Simulation summary

vdW-DF-cx run on Ta2Te3 in C2/m finished: theoretical Eg = 0.00 eV
r2SCAN run on tetragonal ThZnAsN in No. 129 finished: theoretical Eg = 0.66 eV
rev-vdW-DF2 run on orthorhombic PtGe finished: theoretical Eg = 0.00 eV; vs expt.: band gap 0 eV (B31, a metal, no gap)
HSE06 run on monoclinic GeTeO₅ in No. 4 finished: theoretical Eg = 3.58 eV
an optimally tuned hybrid with spin-orbit coupling run on chalcopyrite CuGaTe₂ in No. 122 finished: theoretical Eg = 1.24 eV; vs expt.: band gap 1.24 eV (chalcopyrite)
DD-r²SCANH with spin-orbit coupling run on rutile-type ZrO₂ in No. 136 finished: theoretical Eg = 6.03 eV; vs expt.: ZrO2 (phase not stated): band gap 6.0 eV (298 K)
r2SCAN run on Al11Se16 in P-4m2 finished: theoretical Eg = 0.00 eV
r2SCAN run on cubic La₃Co₄Si₄ in No. 217 finished: theoretical Eg = 0.00 eV
HSE06 run on cubic Ag₂MoO₄ in No. 227 finished: theoretical Eg = 3.59 eV; vs expt.: optical gap 3.38 eV (the highest of five samples, the lowest being 3.30 eV, at an unstated temperature, by diffuse reflectance, on a powder)
HSE06 run on trigonal GeSb₄Se₄ in No. 164 finished: theoretical Eg = 0.42 eV
HSE06 run on CuAu-ordered InGaP₂ finished: theoretical Eg = 1.82 eV; vs expt.: Ga0.5In0.5P (alloy, F-43m): band gap 1.9 eV (298 K, direct, disordered, lattice-matched to GaAs, spectroscopic ellipsometry)
HSE06 run on rhombohedral CdUO₄ in No. 166 finished: theoretical Eg = 3.68 eV
HSE06 run on monoclinic Hg₂Ge₂AsP₃ in No. 5 finished: theoretical Eg = 0.49 eV
HSE06 run on orthorhombic Cu₂CdSiTe₂Se₂ in No. 42 finished: theoretical Eg = 1.18 eV
HSE06 run on K2Al2Te3S in C2 finished: theoretical Eg = 3.38 eV
r²SCANh run on thortveitite-type Cd2As2O7 in C2/m finished: theoretical Eg = 3.51 eV
r²SCAN+U run on cubic Mg₃NiO₄ in No. 221 finished: theoretical Eg = 3.90 eV
HSE06 run on MgZnS2 in P-4m2 finished: theoretical Eg = 3.86 eV
DD-RSH-CAM with spin-orbit coupling run on Sr3Al2O6 in I4/mmm finished: theoretical Eg = 5.33 eV; vs expt.: Sr3Al2O6 (Pa-3): band gap 6.3 eV
HSE06 run on CaSn2P2 in P63/mmc finished: theoretical Eg = 0.78 eV
G0W0 with spin-orbit coupling run on rhombohedral Ba₄TiO₆ in No. 167 finished: theoretical Eg = 4.44 eV
HSE06 run on double perovskite Ba₂LuTaO₆ finished: theoretical Eg = 5.05 eV
r²SCANh run on monoclinic BiO₂ in No. 15 finished: theoretical Eg = 2.42 eV; vs expt.: optical gap 2.0 eV (at an unstated temperature)
HSE06 run on AgZn2InTe4 in I-42m finished: theoretical Eg = 1.52 eV